Computed values

Compound	Symmetry	System	lab value	Theory	Result
trigonal Mo2Se3Te	P3m1, trigonal	[11-20] axis strained uniaxially by -1%	Mo2Se3Te (alloy, P63/mmc): optical gap = 1.42 eV (1 layer, photoluminescence peak)	DFT (LDA)	calculated smallest direct gap 1.157 eV
trigonal Te	-	[11-20] axis strained uniaxially by -2.25%	-	DFT-PBEsol	min. optical phonon freq. at Γ (imag. as negative) 77.20 cm-1
tetragonal MgCa3O4	P4/mmm, tetragonal	-	-	DFT-PBEsol	atomic volume 12.7 Å^3/atom
Hf3ZrO8	P-42m	-3% uniaxial strain along [001]	-	HSE06@PBE	calculated bandgap energy 6.10 eV
monoclinic Ga3AlSc2P6	Cm, monoclinic	at 1.5 GPa	-	DFT-r2SCAN	density of electronic states g(E) within roughly 0.4 eV on either side of the Fermi level 0.214 states/eV per atom
cubic perovskite MgCsF3	-	[111] axis strained uniaxially by +1.5%	-	MACE-MPA-0 (machine-learned potential)	atomic volume 15.4 Å^3/atom
zinc-blende GaSb	F-43m	-	-	DFT (LDA)	atomic volume 27.8 Å^3/atom
monoclinic Si3CO8	C2, monoclinic	+1.5% (001) biaxial strain, out-of-plane dimension fixed	-	GLLB-SC	mh* (harmonic average over directions) 2.592 m_e
KLaTi2O6	P4/mmm	-	-	DFT-r2SCAN	calculated bandgap energy 2.30 eV
zinc-blende ZnS	F-43m, cubic	+0.5% isotropic strain within the (001) plane	-	Stillinger-Weber (force field)	ΔE vs. the undeformed cell 0.259 meV per atom; mean in-plane stress (negative in compression) 0.415 GPa
MgPtTiO4	Imma	+2% uniaxial strain along [001]	-	DFT-PBEsol	calculated bandgap energy 0.00 eV
rhombohedral ZrHfAl4C5	R3m, rhombohedral	-	-	MACE-MPA-0 (machine-learned potential)	single-crystal elastic constant C44 103.6 GPa
cubic InPdLi2	F-43m, cubic	[111] axis strained uniaxially by +2.25%	-	DFT-PBEsol	atomic volume 15.8 Å^3/atom
HfV3Si4	Pm	-	-	PET-OMat-S (machine-learned potential)	min. optical phonon freq. at Γ (imag. as negative) 143.2 cm-1
Ga3AlO6	Cm	+4.5% shear strain between [100] and [010]	Al0.5Ga1.5O3 (alloy, monoclinic beta, C2/m): band gap = 5.15 eV (film, XPS energy loss onset)	HSE06@PBE	calculated bandgap energy 4.12 eV
MoSO6	Pmn21	at 1 GPa	-	DFT (LDA)	calculated bandgap energy 0.00 eV